compound & space group & system & experiment & theory & calculated band-gap energy [eV] \\
\hline
PbSi4C7 & P-6 & -1.5% uniaxial strain along [1-100] & - & HSE06@PBE & 0.71 \\
WSnS3Se & P3m1 & - & - & r²SCAN+rVV10 & 0.00 \\
tetragonal F4ScTl & P4/mmm, no. 123 & +1% axial strain in the [001] direction & - & PBE0 & 6.64 \\
trigonal SSeSn & P-3m1, no. 164 & - & SSeSn (alloy, P-3m1): band gap = 1.59 eV (nanostructure, diffuse reflectance) & PBE+D3(BJ) & 0.56 \\
orthorhombic NbO5Ta & Pmc21, no. 26 & under uniaxial strain of -4.5% in the [100] direction, other dimensions fixed & - & HSE06@PBE & 3.76 \\
AlAsS2Se2 & P-4 & +1% uniaxial strain along [110] & - & SCAN & 1.41 \\
pyrite IrTe2 & - & - & IrTe2 (C2/m): band gap = 0 eV (a metal, no gap) & PBE+D3(BJ) & 0.00 \\
orthorhombic Cu3Ir & Cmmm, no. 65 & - & - & DFT-PBEsol & 0.00 \\
Ga2AlP3 & Cmc21 & Cmc21 order with 56% unlike pairs & - & DFT-PBE & 1.49 \\
monoclinic MnO6Se2 & P21/c, no. 14 & -1.5% axial strain in the [001] direction & - & LAK & 2.06 \\
trigonal CMo2N3Ti2 & P3m1, no. 156 & - & - & WC & 0.00 \\
scheelite-type AgO4Tc & - & +1% axial strain in the [001] direction & - & hybrid DFT (HSE06) & 2.73 \\
rock-salt AgCl & Fm-3m, no. 225 & -1% (001) biaxial strain & unstrained AgCl (Fm-3m): band gap = 3.2 eV (298 K) & HSE06@PBE & 2.26 \\
10H-SZn & P63mc, no. 186 & - & SZn (phase not stated): band gap = 3.7 eV (0 K) & HSE06@PBE & 3.43 \\
trigonal CGe2Si2Ta & P3m1, no. 156 & -1.5% (0001) biaxial strain & - & DFT-PBE & 0.00 \\
Ag2TaNbO6 & R3 & - & - & HSE06@PBE & 3.65 \\
monoclinic Mg2O6SiSn & Cc, no. 9 & keeping the Mg2GeSiO6 lattice & - & AM05 & 2.43 \\
AlH3 & R-3c & -1.6% biaxial strain in the (0001) plane & unstrained AlH3 (R-3c): optical gap = 3.72 eV (powder, UV-vis diffuse reflectance absorption edge) & PW91 & 2.30 \\
BiGeSbSe4 & - & isolated sheet & - & HSE06@PBE & 1.21 \\
tetragonal Cu2MnZr & P4mm, no. 99 & keeping the ZrTiCu2 lattice & - & DFT-PBE & 0.00 \\
rhombohedral BInSb2 & R3m, no. 160 & under 3 GPa & - & PW91 & 0.00 \\
zinc-blende BP & F-43m, no. 216 & - & band gap = 2.0 eV (zinc blende) & GW (G0W0@LDA) & 2.08 \\
K2As2SnS6 & P-3 & -0.75% uniaxial strain along [11-20] & unstrained K2As2SnS6 (P-3): band gap = 1.89 eV (powder, diffuse reflectance) & HSE03 & 1.91 \\
orthorhombic CoFe2Pd & Cmcm, no. 63 & - & - & DFT-PBEsol & 0.00 \\